First-principles data

| Formula | Symmetry | Case | Theory | Remark | Calculated band gap [eV] | lab value |
|---|---|---|---|---|---|---|
| AsSBr | P21/m | - | TASK | - | 1.89 | AsSBr (phase not stated): optical gap 2.67 eV (absorption edge) |
| tetragonal FeIn3 | P4_2/mnm | - | HISS | doubtful: a missing or small moment may come from starting with too little spin, or none | 0.30 | - |
| tetragonal ordered KCaP0.5As0.5 | P4mm | - | HSE06 hybrid DFT | - | 2.34 | - |
| orthorhombic BaSiO3 | P2_12_12_1 | - | r2SCAN meta-GGA | - | 5.36 | - |
| K3RbBeP2 | R3m | - | r2SCAN+D3(BJ) | - | 1.60 | - |
| hexagonal Mg5HgO6 | P-6m2 | - | LDA+U | - | 0.00 | - |
| FeNbF6 | Fm-3m | - | WC | - | 0.00 | - |
| tetragonal ordered Mg0.5Zn0.5O | P4/mmm | - | B3LYP | - | 3.84 | Mg0.5Zn0.5O (alloy): band gap 4.5 eV (film) |
| rhombohedral ordered ZnGa0.5Al1.5O4 | R-3m | under biaxial strain of +1.2% in the (0001) plane | HSE06 hybrid DFT | - | 5.35 | - |
| orthorhombic RbKAuBi | Ama2 | - | HSE06 hybrid DFT | - | 1.34 | - |
| half-Heusler LiAlSn | - | - | DFT-LDA | doubtful: the gap is so narrow that the bands may be crossed or inverted | 0.04 | - |
| trigonal ordered Ga2.5Al0.5As2Bi | P3m1 | in the Ga5AlAs4Sb2 lattice | GGA-PBEsol | - | 0.00 | - |
| GaTaO4 | C2/m | on the lattice of InTaO4 | DD-PBE0 | - | 5.66 | unstrained GaTaO4 (P2/c): band gap 4.61 eV (powder, diffuse reflectance) |
| orthorhombic Ba2SnO4 | Pbam | - | r2SCAN meta-GGA | - | 2.63 | - |
| rhombohedral Pt4Cd | R-3m | - | GGA-PBEsol | - | 0.00 | - |
| rhombohedral Pb7S2SeTe4 | R3m | - | HSE06 hybrid DFT | - | 0.92 | - |